{"formula": "cinnabar-type mercury telluride", "case": "-3.6% axial strain in the [0001] direction", "xc": "HSE06", "volume [Å³/atom]": 33.0, "expt.": "unstrained HgTe (F-43m): volume 33.70 Å³/atom (diffraction)"}
{"formula": "PdLa", "sg": "Pnma", "xc": "BEEF-vdW", "volume [Å³/atom]": 26.4}
{"formula": "TaO₂ (tantalum dioxide)", "sg": "I4₁/amd", "xc": "SevenNet-0 (machine-learned potential)", "energy relative to the rutile structure [meV/atom]": 4.70}
{"formula": "Sb₃Se₃O", "sg": "P6₃/m", "case": "using the Bi₃Se₃O cell parameters", "xc": "WC", "remark": "doubtful", "density of states within about 0.4 eV of the Fermi level [states/eV per atom]": 0.276}
{"formula": "Ta8Ru3Zn", "sg": "P4/mmm", "xc": "HSE06", "density of states within about 0.4 eV of the Fermi level [states/eV per atom]": 0.566}
{"formula": "Ir6NiRu", "sg": "Cmmm", "case": "+1.2% biaxial strain in the (001) plane", "xc": "MACE-MPA-0 (machine-learned potential)", "volume [Å³/atom]": 14.3}
{"formula": "PdK₂S₂", "sg": "Cmc2₁", "xc": "r²SCAN", "median energy of the optical transitions [eV]": 4.925}
{"formula": "Li₂CN₂ (lithium cyanamide)", "sg": "I4/mmm", "case": "(001) biaxial strain, ε = +0.5%", "xc": "PBEsol", "volume [Å³/atom]": 11.7, "expt.": "unstrained Li2CN2 (I4/mmm): volume 11.78 Å³/atom (diffraction)"}
{"formula": "In3PAsSb", "sg": "Pm", "case": "-1% biaxial strain in the (001) plane", "xc": "PBEsol", "energy relative to the unstrained cell [meV/atom]": 2.053, "mean in-plane stress, positive in tension [GPa]": -1.125}
{"formula": "VNi2Si", "sg": "P21/m", "xc": "r²SCAN", "shortest distance from Ni to its first shell of neighbours [Å]": 2.253, "longest distance from Ni to its first shell of neighbours [Å]": 2.789}
{"formula": "NiPd₂Mn", "sg": "P4/mmm", "xc": "LDA", "remark": "not the ground state", "Poisson's ratio (Hill average)": 0.346, "longitudinal speed of sound in a polycrystal [km/s]": 4.877, "transverse speed of sound in a polycrystal [km/s]": 2.365, "elastic Debye temperature [K]": 337.6}
{"formula": "WNbTi₂C₃", "sg": "Cm", "xc": "r²SCAN", "remark": "doubtful: the average over energy may be far from the value at the Fermi level itself, and can even change the other way", "density of states within about 0.2 eV of the Fermi level [states/eV per atom]": 0.379}
{"formula": "WTa₂N₃", "sg": "P3", "case": "-4.5% biaxial strain parallel to (0001), zero out-of-plane strain", "xc": "PBEsol", "calculated band gap [eV]": 0.00}
{"formula": "ordered AlSe₀.₂₅S₀.₇₅", "sg": "Cm", "xc": "r2SCAN+D3(BJ)", "calculated band gap [eV]": 1.59}
{"formula": "BaBi2O6", "sg": "P-31m", "xc": "MACE-MPA-0 (machine-learned potential)", "energy of formation [eV/atom]": -1.53}
{"formula": "HfPtS4", "sg": "I41md", "xc": "PBEsol", "volume [Å³/atom]": 20.0}
{"formula": "Ga₂F₃", "sg": "C2/m", "xc": "PBEsol", "onset of strong absorption (10 per μm) [eV]": 3.115, "reflectance at 589 nm [%]": 15.64, "refractive index at 589 nm": 2.308, "extinction coefficient at 589 nm": 0.000, "refractive index at 193 nm": 1.519, "extinction coefficient at 193 nm": 0.880}
{"formula": "Sr₃Ge₂O₇", "sg": "I4/mmm", "case": "-1.5% axial strain in the [110] direction", "xc": "MACE-MPA-0 (machine-learned potential)", "volume [Å³/atom]": 12.5}
{"formula": "FeC₄O₄", "sg": "Ibam", "case": "-2% axial strain in the [100] direction", "xc": "r2SCAN+rVV10", "remark": "doubtful", "mean electron mass [m_e]": 7.35}
{"formula": "PtAgKF₆", "sg": "P312", "xc": "PET-MAD-S 1.6 (machine-learned potential)", "volume [Å³/atom]": 18.0}
{"formula": "HgZn₄S₂Te₃", "sg": "Cm", "xc": "HSE06", "volume [Å³/atom]": 26.2}
{"formula": "Ni₃Co₃Fe", "sg": "P6₃/m", "case": "(0001) biaxial strain, ε = -1.2%", "xc": "r²SCAN", "net moment [μB/atom]": 1.44}
{"formula": "Cu₂V₃Ta", "sg": "P1", "xc": "PBEsol", "density of states within about 0.4 eV of the Fermi level [states/eV per atom]": 0.880, "energy relative to the Amm2 order [meV/atom]": 19.81}
{"formula": "La2YBiTe2", "sg": "Imm2", "xc": "PBEsol", "bulk modulus [GPa]": 61}